Computed values

VSn2PtS8, sheet / HSE06 / max. atomic spin moment m_s 1.060 μ_B
BiFe2CoO6 (space group P21/c) / PBE+U / max. atomic spin moment m_s 4.180 μ_B
orthorhombic V5MnO9F3 (space group Amm2) / r²SCAN / max. atomic spin moment m_s 4.350 μ_B
tetragonal Sc3Co5B2 (space group P4/mbm) / PBE / max. atomic spin moment m_s 0.000 μ_B
rhombohedral Li2MgMn3O8 (space group R-3m), +2.4% uniaxial strain along [0001] / r²SCAN / max. atomic spin moment m_s 2.867 μ_B [measured: unstrained Li2MgMn3O8 (cation-ordered cubic spinel, P4332): ordered moment 3 μB (powder, for Mn, 1.8 K, SQUID magnetisation isotherm up to 7 T)]
tetragonal BaMnAsBi (space group I4/mmm) / HSEsol / max. atomic spin moment m_s 4.232 μ_B
4H-barium manganese trioxide, +3% biaxial strain in the (11-20) plane / LDA+U (remark: not the ground state) / max. atomic spin moment m_s 2.934 μ_B [measured: BaMnO3 (P63cm): ordered moment 1.31 μB (for Mn, at 1.7 K, by neutron diffraction, on a powder)]
CrBr3, sheet / PBEsol / max. atomic spin moment m_s 2.850 μ_B